First-principles data

- Mo2CsBr7 (space group I41/amd): r2SCAN+U+rVV10 bulk modulus K 21 GPa
- Ga2ZnTe4 (space group Pc): r2SCAN+rVV10 bulk modulus K 35 GPa [lab value: Ga2ZnTe4 (alloy, I-42m): bulk modulus 39.8 GPa (295 K, diamond-anvil X-ray diffraction to 12.1 GPa)]
- NbCuCs2S4 (space group Imm2): DFT-r2SCAN bulk modulus K 18 GPa
- RuCrBaH7 (space group P42/mmc): DFT-r2SCAN bulk modulus K 50 GPa
- MoMnBO4 (space group Pnma): r2SCAN+U bulk modulus K 193 GPa
- L10 NiPd (space group P4/mmm): DFT-PBEsol bulk modulus K 211 GPa
- WCuO3F2 (space group P21/m): r2SCAN+U+rVV10 bulk modulus K 92 GPa
- NiPd5In2 (space group P4/mmm): DFT-r2SCAN bulk modulus K 157 GPa
- VTi2O4 (space group P1): r2SCAN+U bulk modulus K 172 GPa
- B13As3 (space group P1): r2SCAN+rVV10 bulk modulus K 173 GPa
- Mn4GaGe (space group P2/m): DFT-r2SCAN bulk modulus K 83 GPa
- Mn2MgTe3 (space group P63/mcm): r2SCAN+rVV10 bulk modulus K 55 GPa
- Ni3Mg12O16 (space group I4/mmm): r2SCAN+U bulk modulus K 163 GPa
- IrFe3O6 (space group Ia-3): DFT-r2SCAN bulk modulus K 220 GPa
- RuMnNdSrO6 (space group P21): r2SCAN+U bulk modulus K 163 GPa
- MoCu2O5 (space group P21/c): r2SCAN+U bulk modulus K 52 GPa